[SCAN] GeSi5N8 (space group R-3m, no. 166): theoretical smallest direct gap = 2.961 eV
[LDA] In8Se7S (space group Cm) (remark: doubtful: the gap is so narrow that the bands may be crossed or inverted): theoretical smallest direct gap = 0.135 eV
[PBE0] SiGe3O8 (space group C2, no. 5): theoretical smallest direct gap = 6.466 eV
[GW (G0W0 from PBE)] NbCoSn (space group F-43m, no. 216), -0.75% (001) biaxial strain: theoretical smallest direct gap = 1.635 eV
[HSE06@PBE] HgCd3S2Se2 (space group P3m1, no. 156), +2% (0001) biaxial strain: theoretical smallest direct gap = 1.110 eV
[HSE06@PBE] AlSe, sheet, -0.75% uniaxial strain along a shortest lattice vector: theoretical smallest direct gap = 3.421 eV
[PBE] InGa3P4 (space group R3m, no. 160): theoretical smallest direct gap = 1.053 eV
[HSE06@PBE] Ge3Si3N8 (space group Pm): theoretical smallest direct gap = 4.891 eV
[HSE06@PBE] LaLuO3 (space group P3m1, no. 156): theoretical smallest direct gap = 6.418 eV; vs experiment: LaLuO3 (Pnma): optical gap = 5.6 eV (at an unstated temperature, on a single crystal)
[GW (G0W0 from PBEsol)] 1T-SnSe2 (space group P-3m1), -2.25% uniaxial strain along [1-100]: theoretical smallest direct gap = 1.504 eV; vs experiment: unstrained SnSe2 (CdI2 type (C6), P-3m1): smallest direct gap = 1.62 eV (direct transition, optical absorption)
[r²SCAN+D3(BJ)] wurtzite AlP (space group P63mc), on the lattice of GaP: theoretical smallest direct gap = 2.889 eV; vs experiment: unstrained AlP (cubic, F-43m): smallest direct gap = 3.6 eV (4.2 K, at Γ point)
[r²SCAN+D3(BJ)] NaAsNF (space group R3m, no. 160): theoretical smallest direct gap = 2.418 eV
[GW (G0W0 from PBE)] AlGaO3 (space group R32, no. 155): theoretical smallest direct gap = 6.027 eV; vs experiment: AlGaO3 (alloy, R-3c): band gap = 6.45 eV (film, XPS energy-loss onset)
[HSE06@PBE] CsNaHI (space group P4mm, no. 99): theoretical smallest direct gap = 4.423 eV
[PBE] CaF2 (space group P42/mnm, no. 136): theoretical smallest direct gap = 6.765 eV; vs experiment: CaF2 (Fm-3m): smallest direct gap = 12.1 eV (far-UV reflectance)
[mBJ] tetragonal ZrO2: theoretical smallest direct gap = 5.177 eV; vs experiment: ZrO2 (tetragonal, P42/nmc): smallest direct gap = 5.87 eV (film, nanostructure, 5 nm layers in Al2O3 nanolaminate, Al2O3 absorption subtracted, optical transmission and reflection)
[LAK] MgZn3HfO6 (space group R3m, no. 160): theoretical smallest direct gap = 2.362 eV
[HSE06@PBE] Mg2GeSiO6 (space group Cc), +1.2% biaxial strain in the (010) plane: theoretical smallest direct gap = 5.360 eV
[LDA] Al4P3As (space group Amm2, no. 38), uniaxially strained by +2.4% along [010]: theoretical smallest direct gap = 1.195 eV
[PBEsol] Cd2ZnTe3 (space group I-4m2, no. 119), at 4 GPa: theoretical smallest direct gap = 1.010 eV
[MS2] Lu2YSc3O9 (space group P3m1, no. 156), +1.5% (0001) biaxial strain: theoretical smallest direct gap = 4.158 eV
[r2SCAN] TiSiO4 (space group C2, no. 5), uniaxially strained by +1.5% along [001]: theoretical smallest direct gap = 4.122 eV
[HSE06@PBE] BiSbS3, freestanding sheet, under an in-plane biaxial strain of +0.8%: theoretical smallest direct gap = 1.685 eV
[HSE06@PBE] Rb2Sn2O3 (space group R-3m, no. 166), +1% (0001) biaxial strain: theoretical smallest direct gap = 1.928 eV
[LDA] half-Heusler ZrNiSn (space group F-43m): theoretical smallest direct gap = 0.876 eV; vs experiment: smallest direct gap = 1.0 eV (half-Heusler, single crystal, optical reflectivity with Kramers-Kronig analysis)
[HSE06] WSSe, freestanding sheet, under an in-plane biaxial strain of +0.75%: theoretical smallest direct gap = 2.217 eV
[r2SCAN] Pb6ZnSe7 (space group R-3m), +3.6% uniaxial strain along [0001] (remark: doubtful: the gap is so narrow that the bands may be crossed or inverted): theoretical smallest direct gap = 0.582 eV
[PW91] Y2TaNbO8 (space group C2), -1.5% uniaxial strain along [010]: theoretical smallest direct gap = 3.787 eV
[vdW-DF-cx] WO3 (space group Cmcm, no. 63): theoretical smallest direct gap = 1.207 eV; vs experiment: WO3 (P21/c): smallest direct gap = 3.5 eV (direct optical gap, photoelectrochemical)
[r²SCANh] In2Ga3AlAs6 (space group P3m1, no. 156): theoretical smallest direct gap = 0.815 eV
[HSE06@PBE] Na2Mg2CS (space group P4mm, no. 99), +1.5% (001) biaxial strain: theoretical smallest direct gap = 1.567 eV
[HSE06] B3AlN4 (space group P3m1): theoretical smallest direct gap = 6.439 eV